Simulation summary

MgAl2Te4 (I-42m) / r²SCAN and r²SCAN+rVV10 / ordinary index of refraction n$_{o}$ (E ⊥ c) 2.554 / refractive index for polarisation parallel to the c-axis 2.478
orthorhombic zinc metagermanate (Amm2) / r²SCAN / refractive index for light polarized along the a axis 1.820 / refractive index for light polarized along the b axis 1.800 / refractive index for polarisation parallel to the c-axis 1.663
trigonal ordered Mg$_{0.5}$Zn$_{0.5}$S (P3m1) / r²SCAN / ordinary index of refraction n$_{o}$ (E ⊥ c) 2.137 / refractive index for polarisation parallel to the c-axis 2.121
3R-tungsten diselenide (R3m) / r²SCAN and r²SCAN+rVV10 / ordinary index of refraction n$_{o}$ (E ⊥ c) 3.802 / refractive index for polarisation parallel to the c-axis 2.513 [experiment: WSe2 (2H, P63/mmc): refractive index = 4.35 (single crystal, in the basal plane, 298 K, long-wavelength limit, interference fringes); WSe2 (P63/mmc): refractive index = 4.5 (at 589 nm, only one index listed)]
α-silicon nitride / r²SCAN / ordinary index of refraction n$_{o}$ (E ⊥ c) 2.008 / refractive index for polarisation parallel to the c-axis 1.996 [experiment: refractive index = 2.05 (α, at 589 nm, in the basal plane), refractive index = 2.02 (α, single crystal, at 589 nm, along c, immersion)]
orthorhombic ordered Mg$_{0.5}$Zn$_{0.5}$Te (Pmc2$_{1}$) / r²SCAN and r²SCAN+rVV10 / refractive index for light polarized along the a axis 2.494 / refractive index for light polarized along the b axis 2.460 / refractive index for polarisation parallel to the c-axis 2.498
rhombohedral ZnHf(SO$_{4}$)$_{3}$ (R3c) / r²SCAN / ordinary index of refraction n$_{o}$ (E ⊥ c) 1.613 / refractive index for polarisation parallel to the c-axis 1.597
orthorhombic PZT 40/60 (Pmm2) / r²SCAN / refractive index for light polarized along the a axis 2.427 / refractive index for light polarized along the b axis 2.438 / refractive index for polarisation parallel to the c-axis 2.366 [experiment: PbZr0.4Ti0.6O3 (alloy, P4mm): refractive index = 2.5 (film, at 800 nm, ellipsometry)]
orthorhombic SnB$_{5}$O$_{7}$F$_{3}$ (Cmc2$_{1}$) / r²SCAN / refractive index for light polarized along the a axis 1.712 / refractive index for light polarized along the b axis 1.571 / refractive index for polarisation parallel to the c-axis 1.686
Cd4SeS3 (Pmn21) / r²SCAN and r²SCAN+rVV10 / refractive index for light polarized along the a axis 2.366 / refractive index for light polarized along the b axis 2.367 / refractive index for polarisation parallel to the c-axis 2.385 [experiment: CdSe0.25S0.75 (alloy, P63mc): refractive index = 2.32 (film, transmission)]
hexagonal W$_{2}$MoSe$_{2}$S$_{4}$ (P$\bar{6}$m2) / r²SCAN and r²SCAN+rVV10 / ordinary index of refraction n$_{o}$ (E ⊥ c) 3.715 / refractive index for polarisation parallel to the c-axis 2.259
tetragonal SrLa$_{2}$Te$_{4}$ (I$\bar{4}$2d) / r²SCAN / ordinary index of refraction n$_{o}$ (E ⊥ c) 3.055 / refractive index for polarisation parallel to the c-axis 3.030
I-copper tungsten selenide / r²SCAN / ordinary index of refraction n$_{o}$ (E ⊥ c) 2.819 / refractive index for polarisation parallel to the c-axis 2.446
monoclinic AgScV$_{2}$O$_{7}$ (C2) / r²SCAN / RI for light linearly polarised in the direction θ = 64° (from z), φ = 180° (from x) 2.097 / refractive index for light polarized along the b axis 2.100 / RI for light linearly polarised in the direction θ = 26° (from z), φ = 0° (from x) 2.225
tetragonal calcium hexafluorophosphate (P$\bar{4}$m2) / r²SCAN and r²SCAN+rVV10 / ordinary index of refraction n$_{o}$ (E ⊥ c) 1.365 / refractive index for polarisation parallel to the c-axis 1.361
Ba3GeO5 (R3m) / r²SCAN / ordinary index of refraction n$_{o}$ (E ⊥ c) 1.841 / refractive index for polarisation parallel to the c-axis 1.828 [experiment: Ba3GeO5 (tetragonal): refractive index = 1.9 (at 589 nm, least principal value), refractive index = 1.91 (at 589 nm, greatest principal value)]